RhSn4 (I41/acd): calculated and measured properties

### Lattice constant c
| source | value | notes |
|---|---|---|
| r2SCAN meta-GGA | 23.57 Å | calculated |
| expt. | 22.8 Å | 295 K, X-ray diffraction |